Ga5Al2P3Sb4 (space group #160), -3% equibiaxial strain in (0001)
functional: PBEsol
frequency of the lowest Γ-point optical mode (negative values denote imaginary frequencies): 27.70 1/cm

Mg2CdZnO4 (space group I-42m)
functional: PBEsol
electron effective mass: 0.23 m0

Ca2MgPAs (space group #36), +2.4% equibiaxial strain in (010)
functional: DD-PBE0
calculated smallest valence-to-conduction band gap at the same k-point: 2.223 eV

Lu5InWO12 (space group P1)
functional: PET-OMAD-S (machine-learned potential)
remark: without LO-TO splitting
maximum zone-center phonon frequency (no LO-TO splitting): 771 1/cm

K3NaN4F2 (space group Cm)
functional: r2SCAN
volumetric mass density: 2.318 g/cm^3
average distance from each atom to its closest neighbor: 1.980 Å
unit-cell parameter a: 13.78 Å
lattice parameter b: 3.625 Å
c: 6.745 Å
conventional-cell β: 94.91 deg

TaVCu6Zn4 (space group #139), 10 GPa
functional: PBEsol
volume: 11.9 Å³ per atom

ZrPd2In (space group Fm-3m)
functional: LDA+SOC
electronic density of states near the Fermi level (within about 0.2 eV): 0.690 states/eV per atom
avg. Fermi velocity vF: 3.923 10⁵ m/s

LaY3Pd4O10 (space group Pm)
functional: WC
remark: doubtful: it includes the strain energy of another functional's geometry
E_form: -2.24 eV/atom

TaVGe (space group P-62m)
functional: r²SCAN+rVV10
calculated band gap Eg: 0.00 eV

BaSrSeSO8 (space group P3m1), -1% biaxial strain in the (10-10) plane
functional: r2SCAN
calculated band gap Eg: 4.97 eV

K2Li2TiS4 (space group C222)
functional: PBEsol
frequency of the lowest Γ-point optical mode (negative values denote imaginary frequencies): 28.39 1/cm
ε∞ (isotropic average): 3.942
mean long-wavelength refractive index: 1.985

FeGeN2 (space group #194)
functional: PET-OMat-S (machine-learned potential)
bulk elastic modulus: 159 GPa

LuAsO4 (space group I41/a)
functional: r2SCAN
remark: without LO-TO splitting
maximum zone-center phonon frequency (no LO-TO splitting): 824 1/cm
measured: LuAsO4 (I41/amd): highest zone-centre phonon = 905 cm⁻¹ (polarised Raman)

TiZr2S3Se3 (space group #156)
functional: HSE06+D3(BJ)
remark: doubtful: it includes the strain energy of another functional's geometry
E_form: -1.57 eV/atom

Mg2SnSiN4 (space group #121)
functional: r2SCAN
volume: 12.1 Å³ per atom

MnFe2Co3 (space group #123)
functional: MS1
net magnetization: 2.33 μ_B/atom

zirconium germanate (space group #141), +1% equibiaxial strain in (001)
functional: HSE06
calculated band gap Eg: 6.28 eV

AuNiIn (space group F-43m)
functional: LDA
volume: 18.3 Å³ per atom

Be4Te3O (space group P-43m)
functional: MACE-MPA-0 (machine-learned potential)
volume: 17.5 Å³ per atom

PtRhCu6 (space group #123)
functional: r²SCAN+rVV10
E_form: -0.05 eV/atom

SnGe3Si6 (space group I-4m2), -1% uniaxial strain along [110]
functional: PBEsol
frequency of the lowest Γ-point optical mode (negative values denote imaginary frequencies): 61.71 1/cm

ZrPd2Zn3 (space group #99)
functional: r2SCAN
E_form: -0.44 eV/atom

Mg5InAl (space group #123)
functional: PBEsol
frequency of the lowest Γ-point optical mode (negative values denote imaginary frequencies): 95.94 1/cm
ρab (phonon-limited, 300 K): 9.796 μΩ·cm
e-ph resistivity at 300 K (I ∥ c): 8.743 μΩ·cm
electron-phonon interaction constant lambda: 0.365
300 K electron mean free path: 13.75 nm

Gd5YAg4Al2 (space group I4/mmm)
functional: PBEsol
net magnetization: 3.00 μ_B/atom